Hf₃As₄ [I4̄3d, No. 220] / DFT-PBE / density of states within about 0.4 eV of the Fermi energy: 0.202 states/eV per atom
CaZrO₃ [Cm, No. 8], -0.8% biaxial strain in the (010) plane / rigid-ion Morse (force field) (remark: doubtful: it relaxed to a cell whose proportions differ from the given one's by over 8%) / energy difference ΔE with respect to the unstrained lattice: 1.174 meV atom⁻¹ / mean in-plane stress σ∥ (positive = tensile): -1.767 GPa
Na2ClBr [R-3m], -1% biaxial strain in the (10-10) plane / MACE-MPA-0+D3(BJ) (machine-learned potential) / energy difference ΔE with respect to the unstrained lattice: 0.683 meV atom⁻¹ / mean in-plane stress σ∥ (positive = tensile): -0.469 GPa
hexagonal-diamond Ge [P63/mmc], -2.4% biaxial strain in the (10-10) plane / SCAN (remark: doubtful: the k-mesh, or the interpolation on it, may be too coarse; without LO-TO splitting) / top zone-centre optical mode: 314 cm-1 [experiment: unstrained Ge (4-layer polytype, P63/mmc): highest zone-centre phonon = 299 cm⁻¹ (powder, Raman)]
fluorite SiO₂ / PET-MAD-S 1.6 (machine-learned potential) / total energy with respect to the C2/c structure: 1340 meV atom⁻¹
MnPdTi2O6 [R3] / PET-OMat-S (machine-learned potential) / elastic stiffness coefficient c44: 54.75 GPa / polycrystalline Poisson's ratio ν (Hill average): 0.333 / polycrystalline longitudinal sound velocity: 6.828 km/s / shear sound speed (polycrystalline): 3.414 km/s / θD from the mean sound velocity: 506.5 K
Ga₃NAs₂ [I4̄m2, No. 119] / PBE+D3 / calculated bandgap energy: 0.0 eV
KBaH₃ [Pm3̄m, No. 221] / DFT (LDA) / calculated Eg (direct): 1.572 eV
Hf₂Nb₂N₃ [R3m, No. 160] / DFT-r2SCAN (remark: doubtful: it includes the strain energy of another functional's geometry) / formation enthalpy: -1.2 eV per atom
α-CsCl [Pm3̄m, No. 221], +0.75% biaxial strain in the (001) plane / GW (G0W0@LDA) / calculated Eg (direct): 7.766 eV [experiment: unstrained CsCl (CsCl type, Pm-3m): band gap = 8.3 eV (mostly low-temperature values)]
ordered Si₀.₅Ge₀.₅ [P2/c, No. 13] / DFT-r2SCAN (remark: doubtful) / average electron speed at the Fermi level: 11.21 10⁵ m/s
YSc₄N₅ [Immm, No. 71], +3% biaxial strain in the (001) plane / DFT-PBE / volume: 13 Å³ per atom
Pb₃S₂Se [I4/mmm, No. 139], +0.8% biaxial strain in the (001) plane / SevenNet-l3i5 (machine-learned potential) / volume: 28 Å³ per atom
ordered FeSe₀.₅Te₀.₅ [P4mm, No. 99], -3.6% biaxial strain in the (001) plane / rev-vdW-DF2 / magnetization M: 0.9 μ_B/atom
Al2GeSiO7 [Cm] / DFT-r2SCAN (remark: doubtful) / hole effective mass (harmonic mean over directions): 1.960 m_0
ordered CdSe₀.₅Te₀.₅ [R3m, No. 160], +3% biaxial strain in the (0001) plane, other dimensions held / bond-order (force field) / energy difference ΔE with respect to the unstrained lattice: 16.91 meV atom⁻¹ / mean in-plane stress σ∥ (positive = tensile): 2.745 GPa